revM11 predicts that Na₂CaHfTe₄ (No. 10) (under 8 GPa pressure) has a calculated VBM–CBM gap of 4.80 eV.
hybrid DFT (HSE06) predicts that CaIr₂C₂ (No. 70) has a calculated VBM–CBM gap of 0.00 eV.
r2SCAN50+SOC predicts that HgCd3SeTe3 (P3m1) has a calculated VBM–CBM gap of 2.55 eV.
DFT (LDA) gives Pt₃Ni₂ (No. 12) a calculated VBM–CBM gap of 0.00 eV.
HSEsol predicts that Zr₂TaRh (No. 65) has a calculated VBM–CBM gap of 0.00 eV.
hybrid DFT (HSE06) gives Sn5SSe2Te2 (R3m) (remark: doubtful: the cells may differ in a second way, such as a distortion that only some of them made, so their differences needn't come from the stated change) a calculated VBM–CBM gap of 0.31 eV.
hybrid DFT (HSE06) predicts that Sn₄Cd₂SeTe₅ (No. 156) (fixed Sn₄Ge₂SeTe₅ cell) has a calculated VBM–CBM gap of 0.00 eV.
HISS predicts that rhombohedral bismuth(III) telluride (-3.6% strain along the [11̄00] axis, no transverse cell relaxation) has a calculated VBM–CBM gap of 0.86 eV. In experiments on unstrained Bi2Te3 (rhombohedral tetradymite, R-3m), the band gap is 0.15 eV (spectroscopy).
DFT (PBEsol) gives M-yttrium tantalate (No. 15) (+3% strain along the [100] axis, no transverse cell relaxation) a calculated VBM–CBM gap of 4.11 eV. As measured, unstrained YTaO4 (C2/c) has an optical gap of 5.0 eV (single crystal, absorption edge from Tauc plots of polarized transmittance).
B1WC gives Ga3AlPSb3 (Cm) (-2% biaxial strain in the (010) plane) a calculated VBM–CBM gap of 0.65 eV.
hybrid DFT (HSE06) predicts that PtPdNi4 (F-43m) has a calculated VBM–CBM gap of 0.00 eV.
DSH predicts that silver aluminum disulfide (No. 194) has a calculated VBM–CBM gap of 3.01 eV. As measured, AgAlS2 (chalcopyrite, I-42d) has a band gap of 3.13 eV.
BEEF-vdW gives CuAu-ordered AIS a calculated VBM–CBM gap of 0.33 eV. As measured, AgInS2 (phase not stated) has a band gap of 1.9 eV (300 K, thermal gap).
hybrid DFT (HSE06) gives MgCd₄SSe₄ (No. 44) a calculated VBM–CBM gap of 1.87 eV.
HSE06+D3(BJ) predicts that Zr2TaSe4Te2 (P3m1) has a calculated VBM–CBM gap of 0.00 eV.
DFT (r2SCAN) predicts that Mg₂Zn₃HgO₆ (No. 5) has a calculated VBM–CBM gap of 0.91 eV.
hybrid DFT (HSE06) gives TiNbGe (No. 189) a calculated VBM–CBM gap of 0.00 eV.
r2SCAN+rVV10 predicts that Mg₉InSi₂ (No. 123) has a calculated VBM–CBM gap of 0.00 eV.
hybrid DFT (HSE06) predicts that MgTl₂SiTe₄ (No. 121) (uniaxial strain ∥ [100]: +1.5%) has a calculated VBM–CBM gap of 1.16 eV.
hybrid DFT (HSE06) gives Na2ZnCl4 (Cmmm) a calculated VBM–CBM gap of 5.71 eV.
r2SCAN+SOC gives Au₃Sn₆BiSb₂ (No. 12) (uniaxial strain ∥ [001]: +0.75%) a calculated VBM–CBM gap of 0.00 eV.
GW (G0W0@PBE) gives Sc3InN4 (I4/mmm) (at 3 GPa) a calculated VBM–CBM gap of 1.64 eV.
TPSSh predicts that Be2Sn2P3Sb (C2) has a calculated VBM–CBM gap of 0.92 eV.
DD-PBE0 gives Mg₃Hf₂TiIr₃Al₃ (No. 44) ((001) biaxial strain, ε∥ = +1.5%, ε⊥ = 0) a calculated VBM–CBM gap of 1.20 eV.